First-principles data

AuCu3-type YPt₃ by PBE (remark: doubtful) -> density of states within about 0.2 eV of the Fermi energy 0.658 states/eV per atom, mean Fermi velocity ⟨vF⟩ 4.168 10⁵ m/s
intermetallic Ag₃AuCu₂Sn₂ (space group Amm2, no. 38), under biaxial strain of -0.75% in the (001) plane by PBE+D3(BJ) -> density of states within about 0.2 eV of the Fermi energy 0.265 states/eV per atom
hcp La (space group P6₃/mmc, no. 194) by PBEsol+SOC -> density of states within about 0.2 eV of the Fermi energy 1.721 states/eV per atom
Co₄N (cobalt nitride) (space group Pm-3m, no. 221), +2.4% [111] uniaxial strain, lateral dimensions fixed by LDA -> density of states within about 0.2 eV of the Fermi energy 1.404 states/eV per atom, spin polarization around the Fermi energy -74.67 %, highest spin moment of any atom 1.858 μ_B [experiment: Co4N (Pm-3m): ordered moment 1.75 μB (film, for Co, 17 K, polarised neutron reflectivity at 0.5 T)]
ordered Ba₀.₅Ca₀.₅WS₃ (space group P4/mmm, no. 123) by LDA (remark: doubtful) -> density of states within about 0.2 eV of the Fermi energy 0.330 states/eV per atom
intermetallic HfPd₅ (space group F-43m, no. 216), under 2.5 GPa by PBE -> density of states within about 0.2 eV of the Fermi energy 0.695 states/eV per atom
Ce2Pt2CdPb (space group Cm) by PBE (remark: doubtful: the average over energy may be far from the value at the Fermi level itself, and can even change the other way) -> density of states within about 0.2 eV of the Fermi energy 2.249 states/eV per atom, spin polarization around the Fermi energy 64.41 %
NbMo₃N₄ (niobium molybdenum nitride) (space group P2/m, no. 10), -1.5% uniaxial deformation along [001] by r²SCAN -> density of states within about 0.2 eV of the Fermi energy 0.459 states/eV per atom, elastic strain energy 5.075 meV per atom, applied uniaxial stress (σ > 0 for tension) -10.64 GPa
VNbS4 (space group Cmmm), at 8 GPa by PBE -> density of states within about 0.2 eV of the Fermi energy 0.612 states/eV per atom
In₄N₂PAs (space group Pm, no. 6) by PBEsol+D3(BJ) -> density of states within about 0.2 eV of the Fermi energy 0.159 states/eV per atom
InGa₂PBi₂ (space group I-4m2, no. 119), under biaxial strain of +3% in the (001) plane by PBEsol -> density of states within about 0.2 eV of the Fermi energy 0.163 states/eV per atom, elastic strain energy 9.478 meV per atom, average of the two in-plane principal stresses (tension taken as positive) 1.717 GPa
Pt (space group Fm-3m) by PBEsol -> density of states within about 0.2 eV of the Fermi energy 1.890 states/eV per atom, mean Fermi velocity ⟨vF⟩ 4.143 10⁵ m/s, VRH shear modulus G 72.99 GPa, E_VRH 202.2 GPa, single-crystal elastic constant C11 368.1 GPa, single-crystal elastic constant C12 256.6 GPa [experiment: shear modulus 64.2 GPa, Young's modulus 172 GPa (fcc), C11 346.7 GPa (fcc, 298 K), C12 250.7 GPa (fcc, 298 K)]